Calculated properties

Heusler AlNbNi2 by vdW-DF2 → lattice constant a 6.106 Å; vs measured: a = 5.974 Å (Cu2MnAl type)
AlB2-type MnB2 (P6/mmm) by r2SCAN meta-GGA → lattice constant a 3.008 Å, lattice constant c 3.027 Å; vs measured: a = 3.006, c = 3.037 Å (powder X-ray diffraction)
tetragonal platinum(II) sulfide by HSEsol → lattice constant a 3.472 Å, lattice constant c 6.033 Å; vs measured: a = 3.469, c = 6.109 Å (tetragonal, B17)
L12 Fe3Pt by HSE06 hybrid DFT → lattice constant a 3.779 Å; vs measured: a = 3.72 Å
fluorite-type AuGa2 by DFT-LDA → lattice constant a 6.021 Å; vs measured: a = 6.055 Å (4.2 K)
Al2Co3O12Si3 garnet by PBE+D3 (remark: D3 may have made this false) → lattice constant a 11.473 Å; vs measured: a = 11.459 Å (diffraction)
Ga3Ge2O10Pr3S3 (P-62c, #190) by BLYP → lattice constant a 10.357 Å, lattice constant c 7.554 Å
potassium tetraborate (P-1, #2) by r2SCAN+rVV10 → lattice constant a 6.471 Å, lattice constant b 9.486 Å, lattice constant c 10.346 Å, cell angle α 89.53 degrees, cell angle β 77.18 degrees, cell angle γ 78.70 degrees
NaCl-type lanthanum monotelluride by revTPSS → lattice constant a 6.444 Å; vs measured: a = 6.445 Å (X-ray diffraction)
Ba3Gd2P4S16 (Pbcn, #60) by rev-vdW-DF2 → lattice constant a 19.087 Å, lattice constant b 10.264 Å, lattice constant c 12.650 Å; vs measured: a = 19.127, b = 10.28, c = 12.648 Å (293 K, diffraction, on the paper's own axes)
dysprosium orthoferrite (Pnma, #62) by r2SCAN+U → lattice constant a 5.599 Å, lattice constant b 7.617 Å, lattice constant c 5.272 Å; vs measured: a = 5.596, b = 7.629, c = 5.301 Å (293 K, diffraction, on the paper's own axes)
A15 AuZr3 (Pm-3n, #223) by HSEsol → lattice constant a 5.455 Å; vs measured: a = 5.482 Å (A15)
LaAu2Ge2 (I4/mmm) by BLYP → lattice constant a 4.684 Å, lattice constant c 10.566 Å; vs measured: a = 4.422, c = 10.45 Å (ThCr2Si2-type tetragonal, 300 K, powder XRD)
beryl (Be3Al2Si6O18) by BLYP → lattice constant a 9.347 Å, lattice constant c 9.295 Å; vs measured: a = 9.19, c = 9.19 Å (beryl)
aluminium iodide (P2_1/c, #14) by rev-vdW-DF2 → lattice constant a 9.582 Å, lattice constant b 6.020 Å, lattice constant c 11.873 Å, cell angle β 107.88 degrees
L12 TaRh3 (Pm-3m) by r2SCANh → lattice constant a 3.852 Å; vs measured: a = 3.86 Å